Q: What does SevenNet-0 (machine-learned potential) give for Mn₂NiCuBiSb (space group P4̄m2, tetragonal) (2 + 2 superlattice)?
A: The cell volume per atom is 19.0 Å³/atom.

Q: What does PBE+D3(BJ) give for WS2 (space group P63/mmc)?
A: The cell volume per atom is 17.4 Å³/atom.
In the lab, it shows a volume of 17.68 Å³/atom (diffraction).

Task: estimate the PET-OMat-S (machine-learned potential) result for SnMoNi₆ (space group P2₁/m, monoclinic) (2 + 2 superlattice).
Answer: cell volume per atom 12.4 Å³/atom

Task: estimate the PET-OMat-S (machine-learned potential) result for Pb₄S₂SeTe (space group Pm, monoclinic).
Answer: cell volume per atom 31.2 Å³/atom

Task: estimate the GGA-PBEsol result for Ga3PAsSb (space group Imm2).
Answer: cell volume per atom 23.6 Å³/atom

Task: estimate the GGA-PBEsol result for Pt₂BiSn (space group P6̄m2, hexagonal).
Answer: cell volume per atom 21.3 Å³/atom

Task: estimate the PET-OMAD-S (machine-learned potential) result for Hg₂SSe (space group P3m1, trigonal).
Answer: cell volume per atom 27.0 Å³/atom

Q: What does r²SCAN give for C15 CaAl₂?
A: The cell volume per atom is 21.2 Å³/atom.
In the lab, it shows a volume of 21.49 Å³/atom (diffraction).

Task: estimate the EAM (force field) result for FeMo (space group P4/nmm, tetragonal) (2 + 2 superlattice) (remark: not the ground state).
Answer: cell volume per atom 13.7 Å³/atom

Task: estimate the DFT-LDA result for HfZrTi₂N₄ (space group P2/m, monoclinic) (2 + 2 superlattice).
Answer: cell volume per atom 10.3 Å³/atom

Q: What does GGA-PBEsol give for V₆NiSi (space group Pm3̄, cubic) (1 + 1 superlattice)?
A: The cell volume per atom is 12.5 Å³/atom.

Q: What does GGA-PBEsol give for Ca₂Mg₂As₂IBr (space group Pmm2, orthorhombic) (1 + 1 superlattice)?
A: The cell volume per atom is 33.9 Å³/atom.